Relaxed structures from a DFT study of Pd on Y's site in Y3Al5O12 (Ia-3d)

They can include metastable forms and reference structures, such as a clean host or a free molecule. Learned potentials proposed many of the starting structures, and made any amorphous part.

A periodic cell (Al20O48PdY11, net moment 3 μB), relaxed in HSE06 with forces of up to 0.13 eV/Å left:
80
Lattice="6.0052 6.0052 -6.0052 6.0052 6.0052 6.0052 6.0052 -6.0052 -6.0052" pbc="T T T"
O 11.716 0.637 -10.179
Al 10.552 -0.005 -9.007
Al 9.022 2.991 -9.011
O 13.248 2.382 -8.608
O 9.393 1.199 -8.413
Al 11.999 2.993 -7.492
O 8.418 3.352 -7.224
O 7.791 -0.367 -6.617
O 6.604 -4.208 -6.381
O 11.393 1.784 -6.366
O 12.611 4.208 -6.369
Al 9.002 -1.509 -6.014
Al 11.998 -0.002 -6.007
Y 9.003 1.498 -6.005
Al 9.009 4.498 -6.007
Y 15.021 4.506 -5.998
Al 6.04 5.994 -5.996
O 6.597 1.787 -5.658
O 7.793 5.633 -5.466
O 10.22 -0.375 -5.416
O 13.801 6.363 -5.403
O 8.394 -2.631 -4.789
O 14.415 2.641 -4.802
O 9.615 3.368 -4.793
Y 6.026 -3.01 -4.508
Al 6.006 3.004 -4.513
Y 12.003 3.012 -4.506
O 6.366 -0.601 -4.224
O 12.377 0.603 -4.22
O 11.625 5.403 -4.21
O 8.652 1.197 -3.616
O 15.402 4.799 -3.608
O 9.339 7.215 -3.628
O 4.793 2.393 -3.375
O 7.221 3.547 -3.377
O 13.229 8.399 -3.371
Y 4.506 0.002 -3.002
Al 7.504 -0.003 -3.011
Y 10.507 0.001 -3.005
Al 3.011 3.002 -3.005
Al 8.974 3.014 -3.017
Al 10.468 6.009 -3.01
Y 13.515 6.003 -3.008
Pd 7.508 6.152 -2.856
O 4.814 -2.409 -2.646
O 10.782 2.43 -2.64
O 13.223 3.607 -2.648
O 8.642 -1.215 -2.4
O 2.636 1.209 -2.409
O 9.304 4.838 -2.367
O 6.374 0.597 -1.795
O 5.675 5.382 -1.795
O 11.628 6.602 -1.807
Y 6.028 3.015 -1.518
Al 12.009 3.009 -1.509
Y 12.019 9.009 -1.507
O 8.41 2.629 -1.209
O 3.604 3.365 -1.215
O 9.626 8.648 -1.221
O 4.217 -0.37 -0.612
O 10.238 0.366 -0.577
O 7.772 6.407 -0.621
O 11.399 4.212 -0.369
Al 5.999 0 -0.003
Y 2.982 1.487 0.011
Al 9.011 1.497 0.004
Y 8.988 4.5 -0.009
Al 11.999 6.004 -0.013
Al 9.021 7.523 -0.012
O 5.405 1.79 0.361
O 6.62 4.22 0.369
O 11.404 10.222 0.362
O 10.201 6.363 0.591
O 9.621 2.636 1.207
Al 6.013 2.997 1.493
O 8.65 4.787 2.4
O 4.795 3.595 2.627
Al 3.016 3.003 2.998
Al 7.51 5.999 2.998
O 6.361 5.395 4.196

A periodic cell (Al20O48PdY11, charge +3), relaxed in DD-RSH-CAM with forces of up to 0.18 eV/Å left:
80
Lattice="6.0052 6.0052 -6.0052 6.0052 6.0052 6.0052 6.0052 -6.0052 -6.0052" pbc="T T T"
O 11.542 0.677 -10.397
Al 10.61 0.046 -9.082
Al 9.059 -2.941 -9.035
Al 9.004 3.001 -9.003
O 13.169 2.253 -8.627
O 9.424 1.214 -8.419
Al 11.951 2.963 -7.496
O 8.423 3.375 -7.141
O 7.798 -0.371 -6.587
O 6.662 -4.276 -6.401
O 11.428 1.737 -6.375
O 12.539 4.192 -6.378
Y 14.933 4.53 -6.055
Al 8.996 -1.5 -5.99
Al 6.012 -0.019 -6.01
Al 11.983 0.006 -5.99
Y 9.004 1.469 -6.044
Al 11.964 5.996 -5.965
Al 9.076 4.372 -5.856
O 6.526 1.798 -5.7
O 10.235 -0.381 -5.448
O 13.747 6.377 -5.421
O 8.428 -2.683 -4.795
O 14.492 2.67 -4.808
O 9.766 3.232 -4.756
Al 5.92 3.05 -4.656
O 7.788 4.978 -4.596
Y 5.97 -3.069 -4.53
Y 12.063 2.965 -4.501
O 6.358 -0.584 -4.224
O 12.416 0.579 -4.237
O 11.613 5.402 -4.193
O 7.406 3.778 -3.901
O 8.607 1.217 -3.573
O 15.437 4.826 -3.574
O 4.907 2.5 -3.364
O 9.272 7.157 -3.43
O 13.224 8.433 -3.362
Al 9.023 -2.957 -3.01
Y 4.503 -0.039 -3.044
Al 7.463 -0.002 -2.996
Y 10.497 -0.018 -3.047
Al 9.111 2.934 -3.021
Al 10.505 5.95 -2.965
Y 13.541 6.002 -3
O 4.796 -2.418 -2.659
O 10.832 2.426 -2.603
O 13.268 3.594 -2.642
Pd 7.739 6.297 -2.571
O 8.59 -1.239 -2.446
O 2.697 1.247 -2.435
O 9.208 4.844 -2.363
O 5.94 5.503 -1.928
O 6.303 0.567 -1.769
O 11.63 6.555 -1.785
Y 6.019 2.964 -1.473
Al 12.069 2.999 -1.503
Y 12.023 9.02 -1.543
O 8.326 2.667 -1.301
O 3.644 3.405 -1.21
O 9.611 8.679 -1.249
O 10.079 0.41 -0.723
O 7.858 6.496 -0.68
O 4.048 -0.334 -0.437
O 11.42 4.175 -0.369
Al 11.731 0.079 -0.085
Y 3 1.592 -0.136
Al 8.905 1.53 -0.046
Y 9.008 4.485 0.038
Al 9.131 7.58 0.005
O 6.611 4.248 0.33
O 11.327 10.283 0.27
O 5.385 1.824 0.364
O 10.199 6.347 0.603
O 9.53 2.652 1.16
Al 6.025 3.029 1.49
O 8.634 4.794 2.434
O 4.79 3.6 2.609
Al 7.527 6.031 3.024
O 6.374 5.477 4.247

A periodic cell (Al20O48PdY11, charge +2, net moment 1 μB), relaxed in DD-RSH-CAM:
80
Lattice="6.0052 6.0052 -6.0052 6.0052 6.0052 6.0052 6.0052 -6.0052 -6.0052" pbc="T T T"
O 11.87 0.627 -10.114
Al 10.523 0.048 -9.065
Al 9.008 2.984 -8.999
O 13.151 2.321 -8.496
O 9.385 1.206 -8.44
Al 11.877 3.039 -7.411
O 8.45 3.325 -7.229
O 7.776 -0.382 -6.577
O 6.578 -4.195 -6.379
O 11.384 1.791 -6.306
O 12.58 4.212 -6.337
Al 8.986 -1.53 -5.986
Y 8.973 1.485 -5.99
Al 9.025 4.484 -6.027
Y 15.033 4.506 -5.973
Al 11.999 6.007 -5.991
Al 11.957 0.015 -5.923
O 6.597 1.802 -5.623
O 7.811 5.634 -5.646
O 10.207 -0.39 -5.408
O 13.802 6.355 -5.4
O 14.448 2.635 -4.795
O 9.573 3.355 -4.781
O 8.406 -2.688 -4.749
Y 6.006 -2.957 -4.544
Al 6.047 3.044 -4.48
Y 12.001 3.023 -4.473
O 6.356 -0.613 -4.216
O 12.396 0.587 -4.224
O 11.597 5.458 -4.191
O 8.638 1.166 -3.588
O 15.427 4.815 -3.6
O 4.827 2.426 -3.353
O 9.077 7.094 -3.41
O 13.232 8.428 -3.381
O 7.257 3.596 -3.305
Y 4.506 0.015 -2.992
Al 7.49 -0.029 -3.002
Y 10.506 -0.016 -2.997
Al 8.966 2.906 -3.027
Al 3.029 3.011 -2.998
Y 13.509 6.004 -2.997
Al 10.487 6.082 -3.001
O 4.81 -2.407 -2.653
O 10.78 2.418 -2.639
O 13.223 3.606 -2.647
Pd 7.261 6.448 -2.633
O 8.617 -1.25 -2.415
O 2.64 1.213 -2.412
O 9.527 4.69 -2.319
O 6.381 0.592 -1.787
O 5.721 5.648 -1.804
O 11.622 6.633 -1.793
Y 6.056 2.915 -1.5
Al 12.005 3.008 -1.514
Y 12.052 9.021 -1.487
O 8.428 2.623 -1.182
O 3.606 3.386 -1.21
O 9.616 8.668 -1.216
O 7.856 6.394 -0.714
O 4.242 -0.382 -0.606
O 10.252 0.351 -0.528
O 11.382 4.219 -0.389
Al 0.078 -0.032 -0.05
Y 2.943 1.46 -0.055
Al 9.019 1.48 0.016
Al 11.996 6.018 0.005
Al 9.068 7.537 -0.004
Y 8.979 4.465 0.101
O 6.579 4.238 0.338
O 5.393 1.78 0.391
O 11.45 10.238 0.38
O 10.197 6.35 0.599
O 9.635 2.61 1.227
Al 6.014 3 1.49
O 8.649 4.787 2.405
O 4.785 3.524 2.63
Al 3.056 3.028 3.024
Al 7.517 6 3.005
O 6.335 5.392 4.153

A periodic cell (Al20O48PdY11, charge +1), relaxed in DD-RSH-CAM with forces of up to 0.11 eV/Å left:
80
Lattice="6.0052 6.0052 -6.0052 6.0052 6.0052 6.0052 6.0052 -6.0052 -6.0052" pbc="T T T"
O 11.828 0.626 -10.209
Al 10.619 0.039 -9.061
Al 9.019 2.981 -9.019
O 13.162 2.338 -8.539
O 9.428 1.194 -8.45
Al 11.914 3.022 -7.448
O 8.445 3.323 -7.243
O 7.788 -0.387 -6.603
O 6.596 -4.191 -6.411
O 12.577 4.212 -6.353
O 11.387 1.791 -6.327
Al 8.991 -1.532 -6.011
Al 11.954 0.009 -5.956
Y 8.977 1.488 -5.996
Al 9.021 4.487 -6.045
Y 15.042 4.527 -5.975
Al 6.073 5.981 -6.009
Al 11.992 6.002 -6.001
O 6.565 1.765 -5.692
O 7.822 5.641 -5.63
O 10.215 -0.393 -5.458
O 13.798 6.353 -5.397
O 8.417 -2.68 -4.775
O 14.447 2.661 -4.797
O 9.576 3.368 -4.802
Y 6.009 -3.025 -4.538
Al 5.986 2.96 -4.526
Y 11.982 3.036 -4.489
O 6.368 -0.606 -4.226
O 12.392 0.584 -4.237
O 11.567 5.418 -4.191
O 8.678 1.158 -3.618
O 15.461 4.819 -3.585
O 4.766 2.378 -3.385
O 7.189 3.359 -3.375
O 9.188 7.192 -3.396
O 13.229 8.41 -3.388
Al 9.056 -2.944 -2.993
Y 4.507 -0.01 -3.009
Al 7.501 -0.006 -3.022
Y 10.514 0.01 -2.99
Al 3.023 3.012 -3.008
Al 8.929 2.985 -3.037
Al 10.42 5.953 -2.966
Y 13.519 6.003 -3.004
O 4.807 -2.416 -2.662
O 13.227 3.615 -2.659
O 10.769 2.476 -2.648
Pd 7.556 6.427 -2.555
O 8.629 -1.228 -2.421
O 2.629 1.205 -2.42
O 9.124 4.858 -2.393
O 6.383 0.587 -1.798
O 5.868 5.598 -1.828
O 11.597 6.553 -1.805
Y 6.056 2.933 -1.543
Al 12.007 3.021 -1.523
Y 12.044 9.026 -1.516
O 8.421 2.613 -1.195
O 3.609 3.376 -1.228
O 9.635 8.692 -1.211
O 7.863 6.491 -0.657
O 4.239 -0.378 -0.625
O 10.239 0.359 -0.561
O 11.385 4.207 -0.379
Y 2.949 1.464 -0.082
Al 9.01 1.484 0.007
Y 9.001 4.464 0.008
Al 12.002 5.989 -0.018
Al 9.122 7.579 0.028
O 6.602 4.237 0.326
O 5.4 1.779 0.371
O 11.436 10.21 0.362
O 10.204 6.345 0.591
O 9.621 2.623 1.204
Al 6.021 3 1.471
O 8.646 4.783 2.394
O 4.798 3.562 2.609
Al 7.512 5.99 2.995
O 6.342 5.394 4.164

A periodic cell (Al20O48PdY11, net moment 1 μB), relaxed in DD-RSH-CAM with forces of up to 0.17 eV/Å left:
80
Lattice="6.0052 6.0052 -6.0052 6.0052 6.0052 6.0052 6.0052 -6.0052 -6.0052" pbc="T T T"
O 11.642 0.669 -10.308
Al 10.611 0.039 -9.06
O 13.193 2.402 -8.599
O 9.414 1.198 -8.433
Al 11.963 3.019 -7.482
O 8.433 3.333 -7.236
O 7.8 -0.385 -6.594
O 6.605 -4.192 -6.427
O 12.587 4.217 -6.361
O 11.406 1.803 -6.348
Al 9.011 -1.525 -6.009
Al 12.019 0.022 -5.984
Y 9.002 1.489 -6.009
Al 9.004 4.495 -6.035
Y 15.037 4.521 -5.986
Al 6.034 5.997 -6.001
Al 11.996 6.003 -6.005
O 6.576 1.77 -5.686
O 7.797 5.645 -5.597
O 10.24 -0.384 -5.476
O 13.804 6.358 -5.397
O 8.428 -2.676 -4.79
O 14.442 2.676 -4.775
O 9.586 3.37 -4.809
Y 5.991 -3.059 -4.532
Al 5.991 2.963 -4.524
Y 11.994 3.022 -4.5
O 6.374 -0.596 -4.217
O 12.364 0.596 -4.206
O 11.597 5.413 -4.201
O 8.682 1.162 -3.621
O 15.444 4.814 -3.572
O 4.773 2.387 -3.379
O 7.204 3.37 -3.382
O 9.239 7.167 -3.442
O 13.219 8.41 -3.379
Al 9.007 -2.969 -2.984
Y 4.508 -0.009 -3.009
Al 7.51 -0.002 -3.017
Y 10.508 0.006 -2.993
Al 3.023 3.018 -3.001
Al 8.951 2.998 -3.03
Al 10.456 5.944 -2.97
Y 13.53 6.003 -3.001
Al 15.017 8.996 -3.011
O 4.797 -2.415 -2.655
O 10.78 2.465 -2.652
O 13.224 3.621 -2.652
Pd 7.628 6.362 -2.625
O 8.634 -1.225 -2.418
O 2.629 1.207 -2.415
O 9.225 4.811 -2.388
O 5.875 5.56 -1.87
O 6.383 0.588 -1.798
O 11.62 6.555 -1.802
Y 6.057 2.972 -1.541
Al 12.006 3.027 -1.522
Y 12.024 9.012 -1.513
O 8.412 2.618 -1.199
O 3.61 3.373 -1.226
O 9.605 8.663 -1.194
O 4.227 -0.376 -0.613
O 10.211 0.36 -0.617
O 7.824 6.441 -0.481
O 11.397 4.209 -0.369
Y 2.948 1.468 -0.064
Al 9.01 1.492 0.003
Y 8.991 4.493 -0.003
Al 12.011 5.99 -0.005
Al 9.071 7.55 0.056
O 6.59 4.217 0.342
O 5.402 1.775 0.367
O 11.417 10.203 0.36
O 10.23 6.359 0.603
O 9.586 2.646 1.202
Al 6.005 2.992 1.48
O 8.639 4.795 2.411
O 4.78 3.543 2.623
Al 7.499 5.997 3.005
O 6.337 5.386 4.175

A periodic cell (Al20O48PdY11, charge -1, net moment 2 μB), relaxed in DD-RSH-CAM:
80
Lattice="6.0052 6.0052 -6.0052 6.0052 6.0052 6.0052 6.0052 -6.0052 -6.0052" pbc="T T T"
O 11.635 0.641 -10.275
Al 10.575 0.007 -9.037
O 13.214 2.501 -8.615
O 9.393 1.199 -8.443
Al 11.985 3.034 -7.492
O 8.429 3.332 -7.234
O 7.803 -0.371 -6.606
O 6.602 -4.202 -6.4
O 11.416 1.804 -6.367
O 12.596 4.221 -6.352
Al 9.009 -1.514 -6.016
Y 9.009 1.491 -6.01
Al 9.01 4.493 -6.036
Y 15.031 4.512 -5.998
Al 6.034 5.995 -5.993
O 6.587 1.776 -5.677
O 7.797 5.632 -5.593
O 10.224 -0.376 -5.435
O 13.809 6.361 -5.404
O 8.415 -2.64 -4.799
O 14.431 2.66 -4.789
O 9.604 3.363 -4.816
Y 6.005 -3.052 -4.513
Al 6.005 2.973 -4.517
Y 11.996 3.012 -4.498
O 6.373 -0.583 -4.216
O 12.365 0.595 -4.211
O 11.623 5.424 -4.211
O 8.674 1.179 -3.62
O 15.404 4.8 -3.586
O 9.34 7.222 -3.578
O 4.779 2.399 -3.379
O 7.219 3.413 -3.378
O 13.218 8.409 -3.376
Al 9.01 -2.997 -3.005
Y 4.502 0 -3.004
Al 7.516 0 -3.013
Y 10.511 0.005 -2.999
Al 3.011 3.006 -3
Al 8.982 3.016 -3.015
Al 10.449 5.978 -2.998
Y 13.514 6.002 -3.007
Pd 7.514 6.318 -2.687
O 4.788 -2.411 -2.647
O 10.803 2.407 -2.647
O 13.217 3.607 -2.649
O 8.656 -1.207 -2.409
O 2.631 1.207 -2.43
O 9.381 4.743 -2.366
O 6.379 0.574 -1.799
O 5.678 5.431 -1.789
O 11.628 6.571 -1.806
Y 6.036 3.027 -1.539
Al 12.008 3.01 -1.512
Y 12.012 9.006 -1.512
O 8.415 2.612 -1.202
O 3.587 3.354 -1.215
O 9.605 8.648 -1.201
O 4.232 -0.376 -0.605
O 10.218 0.358 -0.599
O 7.806 6.402 -0.504
O 11.431 4.204 -0.355
Al 6 0.005 0.001
Y 2.975 1.466 0.021
Al 9.014 1.492 0.005
Y 9.011 4.499 -0.049
Al 6.006 6.005 0.003
Al 12.01 5.993 -0.01
Al 9.037 7.524 0.03
O 5.423 1.79 0.349
O 6.603 4.211 0.36
O 11.417 10.199 0.359
O 10.229 6.364 0.59
O 9.589 2.65 1.199
Al 6.007 2.994 1.486
O 8.642 4.792 2.417
O 4.793 3.576 2.624
Al 9.011 2.994 2.989
Al 7.501 5.997 3
O 6.343 5.39 4.18

A periodic cell (Al20O48PdY11, charge -2, net moment 1 μB), relaxed in DD-RSH-CAM with forces of up to 0.14 eV/Å left:
80
Lattice="6.0052 6.0052 -6.0052 6.0052 6.0052 6.0052 6.0052 -6.0052 -6.0052" pbc="T T T"
O 11.493 0.614 -10.306
Al 10.555 -0.024 -8.982
O 13.256 2.591 -8.61
O 9.382 1.204 -8.431
Al 12.015 3.031 -7.489
O 8.437 3.331 -7.228
O 7.823 -0.367 -6.601
O 6.595 -4.216 -6.388
O 11.416 1.81 -6.37
O 12.6 4.223 -6.336
Al 9.03 -1.503 -6.01
Al 6.021 -0.013 -6.006
Y 9.024 1.484 -6.003
Al 9.021 4.485 -6.036
Y 15.029 4.513 -5.994
O 6.6 1.781 -5.671
O 7.779 5.605 -5.595
O 10.222 -0.366 -5.388
O 13.824 6.369 -5.401
O 8.436 -2.622 -4.794
O 14.436 2.668 -4.785
O 9.618 3.366 -4.814
Y 6.032 -3.048 -4.495
Al 6.011 2.973 -4.511
Y 12.01 2.998 -4.488
O 6.387 -0.574 -4.21
O 12.357 0.613 -4.188
O 11.654 5.427 -4.208
O 8.678 1.185 -3.617
O 15.378 4.786 -3.569
O 9.542 7.301 -3.619
Pd 7.515 6.492 -3.491
O 4.779 2.408 -3.373
O 7.232 3.399 -3.383
O 13.216 8.402 -3.368
Y 4.509 0.006 -3.01
Al 7.53 0.002 -3.003
Y 10.518 0.011 -3.015
Al 3.003 3.003 -2.991
Al 8.998 3.032 -3.001
Al 10.481 5.978 -2.98
Y 13.52 6.002 -3
O 4.798 -2.418 -2.638
O 10.814 2.384 -2.638
O 13.212 3.598 -2.637
O 8.681 -1.19 -2.393
O 2.636 1.208 -2.429
O 9.498 4.704 -2.343
O 6.38 0.552 -1.797
O 11.662 6.57 -1.785
O 5.532 5.344 -1.702
Al 12.005 3.006 -1.501
Y 6.035 3.09 -1.537
Y 12.013 8.995 -1.511
O 8.413 2.618 -1.202
O 3.561 3.333 -1.199
O 9.624 8.648 -1.188
O 4.228 -0.368 -0.587
O 10.211 0.364 -0.617
O 7.798 6.386 -0.398
O 11.468 4.201 -0.332
Y 8.996 4.54 -0.087
Al 6.013 0.014 0.004
Al 11.998 -0.01 -0.018
Y 2.994 1.487 0.043
Al 9.021 1.509 0.009
Al 6.033 6.002 -0.031
Al 9.019 7.514 0.029
O 5.448 1.8 0.329
O 6.617 4.204 0.383
O 11.411 10.194 0.358
O 10.251 6.376 0.594
O 9.581 2.671 1.201
Al 6.01 2.991 1.491
O 8.649 4.796 2.448
O 4.82 3.618 2.636
Al 3.033 3.019 3.011
Al 9.017 2.997 2.987
Al 7.501 6.004 3
O 6.349 5.394 4.19

A periodic cell (Al20O48PdY11, charge +1, net moment 2 μB), relaxed in DD-RSH-CAM with forces of up to 0.12 eV/Å left:
80
Lattice="6.0052 6.0052 -6.0052 6.0052 6.0052 6.0052 6.0052 -6.0052 -6.0052" pbc="T T T"
O 11.505 0.658 -10.314
Al 9.02 2.995 -9.006
Al 10.543 -0.022 -8.919
O 13.178 2.322 -8.637
O 9.4 1.196 -8.395
Al 11.969 2.992 -7.49
O 8.424 3.352 -7.231
O 7.794 -0.384 -6.593
O 6.571 -4.194 -6.39
O 11.4 1.792 -6.354
O 12.592 4.203 -6.378
Al 9.009 -1.518 -6.013
Al 12.019 0.02 -5.99
Y 8.995 1.5 -5.999
Al 8.98 4.505 -6.011
Y 15.027 4.509 -5.995
Al 11.993 5.996 -6.01
O 6.577 1.771 -5.687
O 10.239 -0.382 -5.478
O 7.76 5.666 -5.542
O 13.807 6.349 -5.409
O 8.422 -2.663 -4.787
O 14.442 2.68 -4.774
O 9.569 3.377 -4.795
Y 6.03 -2.917 -4.539
Al 5.987 2.966 -4.527
Y 11.991 3.019 -4.505
O 6.376 -0.606 -4.22
O 12.366 0.6 -4.214
O 11.611 5.398 -4.203
O 8.685 1.15 -3.615
O 15.424 4.808 -3.548
O 9.306 7.197 -3.466
O 4.768 2.392 -3.38
O 7.202 3.361 -3.383
O 13.232 8.41 -3.386
Al 9.036 -2.961 -2.994
Y 4.507 0.007 -2.997
Al 7.505 -0.003 -3.009
Y 10.511 -0.022 -3.046
Al 3.012 3.011 -2.998
Al 8.939 2.972 -3.036
Al 10.486 5.949 -2.98
Y 13.515 5.997 -3.008
O 4.814 -2.412 -2.661
O 10.759 2.478 -2.653
O 13.217 3.603 -2.646
Pd 7.764 6.369 -2.605
O 8.627 -1.235 -2.418
O 2.625 1.204 -2.41
O 9.185 4.875 -2.393
O 5.896 5.546 -1.885
O 6.377 0.583 -1.795
O 11.631 6.569 -1.808
Y 6.061 2.976 -1.543
Al 11.991 3.016 -1.523
Y 12.022 8.996 -1.521
O 8.429 2.629 -1.194
O 3.609 3.374 -1.222
O 9.596 8.655 -1.204
O 4.205 -0.371 -0.594
O 10.237 0.357 -0.581
O 7.817 6.45 -0.461
O 11.392 4.227 -0.389
Y 2.963 1.478 -0.061
Al 9.012 1.488 0.002
Y 8.988 4.494 0.023
Al 12.009 6.006 -0.017
Al 9.079 7.554 0.066
O 6.599 4.218 0.339
O 11.431 10.211 0.345
O 5.404 1.773 0.368
O 10.234 6.36 0.605
O 9.628 2.61 1.216
Al 6.014 2.992 1.475
O 8.652 4.79 2.392
O 4.789 3.563 2.615
Al 7.512 5.999 2.978
O 6.351 5.389 4.149
Al 6.049 5.964 5.886

A periodic cell (Al20O48PdY11, charge +3), relaxed in DD-RSH-CAM with forces of up to 0.12 eV/Å left:
80
Lattice="6.0052 6.0052 -6.0052 6.0052 6.0052 6.0052 6.0052 -6.0052 -6.0052" pbc="T T T"
O 11.43 0.652 -10.353
Al 9.039 -2.957 -9.015
Al 9.012 3 -9.006
Al 10.537 -0.028 -8.909
O 13.181 2.301 -8.652
O 9.407 1.208 -8.392
Al 11.967 2.966 -7.496
O 8.439 3.357 -7.178
O 7.795 -0.367 -6.59
O 11.434 1.747 -6.378
O 12.556 4.195 -6.38
O 6.635 -4.319 -6.337
Y 14.925 4.515 -6.062
Al 9.004 -1.488 -5.995
Y 9.004 1.469 -6.027
Al 11.973 5.995 -5.975
Al 9.084 4.367 -5.905
O 6.533 1.801 -5.707
O 10.242 -0.373 -5.45
O 13.757 6.38 -5.428
O 8.416 -2.656 -4.801
O 14.494 2.685 -4.778
O 9.77 3.251 -4.771
O 7.733 4.976 -4.793
Al 5.906 3.045 -4.664
Y 6.034 -2.91 -4.513
Y 12.065 2.962 -4.497
O 6.378 -0.591 -4.221
O 12.384 0.594 -4.198
O 11.626 5.403 -4.205
O 7.38 3.833 -3.982
O 8.605 1.244 -3.574
O 15.409 4.814 -3.533
O 9.298 7.183 -3.502
O 4.907 2.501 -3.359
O 13.227 8.421 -3.374
Y 10.488 -0.01 -3.081
Al 9.021 -2.967 -3
Y 4.504 -0.019 -3.036
Al 7.479 0.017 -2.99
Al 9.131 2.984 -3.024
Al 10.496 5.955 -2.992
Y 13.513 6.003 -3.005
O 4.809 -2.408 -2.66
O 10.828 2.407 -2.596
O 13.257 3.568 -2.613
Pd 7.765 6.354 -2.615
O 8.601 -1.228 -2.44
O 2.687 1.232 -2.415
O 9.237 4.829 -2.414
O 5.92 5.491 -1.925
O 6.313 0.575 -1.774
O 11.622 6.564 -1.803
Y 12.007 8.981 -1.561
Y 6.024 2.985 -1.47
Al 12.058 2.967 -1.485
O 8.335 2.68 -1.296
O 3.645 3.395 -1.198
O 9.577 8.647 -1.232
O 10.109 0.41 -0.682
O 4.072 -0.34 -0.468
O 7.833 6.436 -0.466
O 11.437 4.182 -0.374
Al 11.774 0.012 -0.18
Y 3.03 1.582 -0.09
Al 8.912 1.536 -0.049
Y 8.998 4.514 0.018
Al 6.044 6.029 0.023
Al 12.013 6.008 -0.02
Al 9.086 7.547 0.045
O 6.598 4.227 0.347
O 11.306 10.278 0.256
O 5.381 1.818 0.357
O 10.24 6.356 0.613
O 9.586 2.616 1.172
Al 6.014 3.017 1.492
O 8.645 4.79 2.417
O 4.782 3.591 2.612
Al 7.53 6.021 3.005
O 6.38 5.441 4.215

A periodic cell (Al20O48PdY11, net moment 3 μB), relaxed in DD-RSH-CAM:
80
Lattice="6.0052 6.0052 -6.0052 6.0052 6.0052 6.0052 6.0052 -6.0052 -6.0052" pbc="T T T"
O 11.74 0.627 -10.159
Al 10.556 -0.005 -9.006
Al 9.02 2.991 -9.013
O 13.246 2.4 -8.595
O 9.394 1.196 -8.429
Al 11.993 2.997 -7.486
O 8.438 3.343 -7.227
O 7.793 -0.37 -6.605
O 6.589 -4.203 -6.377
O 11.402 1.786 -6.362
O 12.595 4.206 -6.363
Al 8.998 -1.514 -6.014
Al 11.991 -0.004 -6.001
Y 8.995 1.494 -6.002
Al 9.014 4.499 -6.024
Y 15.024 4.511 -5.996
Al 6.05 5.991 -6.002
O 6.578 1.784 -5.667
O 7.8 5.635 -5.538
O 10.213 -0.377 -5.433
O 13.806 6.363 -5.415
O 8.404 -2.637 -4.79
O 14.431 2.647 -4.804
O 9.594 3.374 -4.796
Y 6.024 -3.008 -4.511
Al 6.001 2.986 -4.511
Y 12 3.015 -4.501
O 6.365 -0.586 -4.22
O 12.373 0.588 -4.221
O 11.62 5.416 -4.21
O 8.665 1.185 -3.607
O 15.406 4.8 -3.594
O 9.33 7.218 -3.606
O 4.783 2.401 -3.373
O 7.214 3.475 -3.375
O 13.227 8.411 -3.374
Y 4.505 0.004 -3.001
Al 7.51 -0.003 -3.013
Y 10.509 -0.001 -3.006
Al 3.006 2.998 -3.003
Al 8.964 3.008 -3.019
Al 10.465 6.011 -3.01
Y 13.513 6.002 -3.008
Pd 7.507 6.21 -2.798
O 4.816 -2.426 -2.648
O 10.782 2.453 -2.641
O 13.219 3.595 -2.648
O 8.647 -1.216 -2.416
O 2.631 1.204 -2.423
O 9.28 4.859 -2.377
O 6.379 0.582 -1.801
O 5.684 5.404 -1.791
O 11.626 6.586 -1.809
Y 6.028 3.011 -1.524
Al 12.006 3.011 -1.505
Y 12.025 9.013 -1.51
O 8.426 2.634 -1.203
O 3.586 3.36 -1.215
O 9.617 8.653 -1.219
O 4.227 -0.369 -0.605
O 10.237 0.364 -0.553
O 7.774 6.42 -0.604
O 11.411 4.214 -0.366
Al 6.003 0.002 -0.007
Y 2.981 1.48 0.006
Al 9.013 1.499 0.005
Y 8.991 4.499 -0.006
Al 12 6.002 -0.014
Al 9.027 7.529 -0.007
O 5.423 1.79 0.355
O 6.611 4.22 0.364
O 11.425 10.219 0.368
O 10.199 6.362 0.576
O 9.608 2.638 1.208
Al 6.016 2.995 1.487
O 8.65 4.79 2.414
O 4.801 3.577 2.624
Al 3.024 3.008 2.997
Al 7.505 5.997 2.997
O 6.349 5.403 4.185
